DFT results

| Crystal | Symmetry | System | measured | Method | Volume per atom [A^3/atom] |
|---|---|---|---|---|---|
| Li2IrSb | F-43m | - | - | WC | 15 |
| Pd4AuIn | C2/m, No. 12 | at 3 GPa | - | PBEsol | 15 |
| In2TeSe | Ima2, No. 46 | - | - | N12 | 30 |
| Sc4SbTe4 | C2/m, No. 12 | -1% uniaxial strain along [001] | - | N12 | 26 |
| In4CN2O | I-42m, No. 121 | - | - | BEEF-vdW | 17 |
| Cd2HgSe3 | Cc, No. 9 | -1.5% biaxial strain in the (001) plane | - | PBEsol | 28 |
| Ti2ZnGe | P4/mmm, No. 123 | - | - | r²SCAN | 15 |
| VNO2F6 | Cmmm | at 3 GPa | - | vdW-DF2 | 11 |
| magnesium hexafluorostannate | R-3, No. 148 | - | - | HSE06 | 12 |
| MgHg4STe4 | Imm2, No. 44 | -3% uniaxial strain along [001] | - | HISS | 32 |
| strontium thiogallate | I422, No. 97 | - | - | PET-MAD-S 1.6+D3(BJ) (machine-learned potential) | 23 |
| Rb2NaBaF6 | Fm-3m, No. 225 | - | - | r²SCAN | 20 |
| K2RbBiF6 | R3, No. 146 | +2% biaxial strain in the (11-20) plane | - | r²SCAN | 21 |
| Cd4Zn2Se5Te | P3m1, No. 156 | at 0.5 GPa | - | r2SCAN+rVV10 | 27 |
| RbIn4I5 | I4/m, No. 87 | +1.5% biaxial strain in the (001) plane | - | PBE0+SOC | 46 |
| rock salt zirconium carbide | - | - | volume = 12.98 Å³/atom (298 K, diffraction) | MS-B86bl | 13 |